DFT-PBEsol gives intermetallic U2Ir2In [P4/mbm] a volume of 20.0 Å³ per atom.
DFT-PBEsol gives intermetallic Hg7Cu [I4/mmm] a volume of 21.1 Å³ per atom.
DFT-PBEsol predicts that the indium gallium aluminum arsenide In4Ga2AlAs7 [C2] has a volume of 25.7 Å³ per atom.
r²SCAN+D3(BJ) gives MgGeH6 [R-3] a volume of 8.8 Å³ per atom.
DFT-HSE06 predicts that Ba2GaO3Br [P4/nmm] has a volume of 19.4 Å³ per atom.
DFT-r2SCAN gives the lead cadmium sulfide Pb3CdS4 [Pmm2] a volume of 25.6 Å³ per atom.
DFT-PBEsol predicts that Fe5In2Si [Fmmm] (remark: not the ground state) has a volume of 12.5 Å³ per atom.
SevenNet-0 (machine-learned potential) predicts that ZnMoN2 [P-3m1] has a volume of 10.6 Å³ per atom.
HSE12s gives intermetallic ScTiNi [Pnma] a volume of 16.7 Å³ per atom.
HSE06+D3 predicts that POF [P21] has a volume of 16.8 Å³ per atom.
r²SCAN+D3(BJ) gives TaTiVZrS8 [P2/m] a volume of 20.0 Å³ per atom.
HISS gives Ag2NiGeSe4 [Pmn21] (remark: doubtful: it relaxed to a cell whose proportions differ from the given one's by over 8%) a volume of 23.8 Å³ per atom.
DFT-PBEsol predicts that intermetallic Hf2Ti2Mn3Ir [Pmmm] has a volume of 14.5 Å³ per atom.
PET-OMat-S (machine-learned potential) gives the zirconium hafnium chromium nitride Zr4HfCrN6 [C2/m] a volume of 13.0 Å³ per atom.
MACE-MPA-0 (machine-learned potential) gives the hafnium silicide HfSi [P63/mmc] a volume of 23.4 Å³ per atom. In the lab, HfSi (Pnma) shows a volume of 16.97 Å³/atom (diffraction).
DFT-r2SCAN predicts that Nb2Mo2CN3 [P3m1] (-2.4% uniaxial strain along [0001]) has a volume of 10.5 Å³ per atom.
DFT-PBEsol gives the silver copper phosphide AgCu5P [P4/mmm] (-1.2% (100) biaxial strain) a volume of 12.9 Å³ per atom.
HSE06+D3(BJ) gives C14H14N4O4 [P-1] (external pressure of 2 GPa) a volume of 8.4 Å³ per atom. In the lab, C14H14N4O4 (P-1) at ambient pressure shows a volume of 9.93 Å³/atom (298 K, diffraction).
r²SCAN+D4 predicts that C8O4Te2 [Pnnm] has a volume of 16.2 Å³ per atom.
PET-OMat-S (machine-learned potential) gives intermetallic RbMnBi [P4/nmm] (remark: not the ground state) a volume of 35.6 Å³ per atom.
HISS predicts that the hafnium rhodium germanide HfRhGe [Pnma] has a volume of 16.1 Å³ per atom.
DFT (LDA) gives the titanium sulfide TiS2 [P63/mmc] a volume of 17.8 Å³ per atom. When TiS2 (C2/m) is measured, the volume is 39.12 Å³/atom (diffraction).
PET-OMat-S+D3(BJ) (machine-learned potential) gives C26H28N4O2 [P21/c] a volume of 9.0 Å³ per atom. In the lab, C26H28N4O2 (P21/c) shows a volume of 9.32 Å³/atom (243 K, diffraction).
PET-OMat-S (machine-learned potential) predicts that V5Ru4Co [P4/mmm] has a volume of 13.3 Å³ per atom.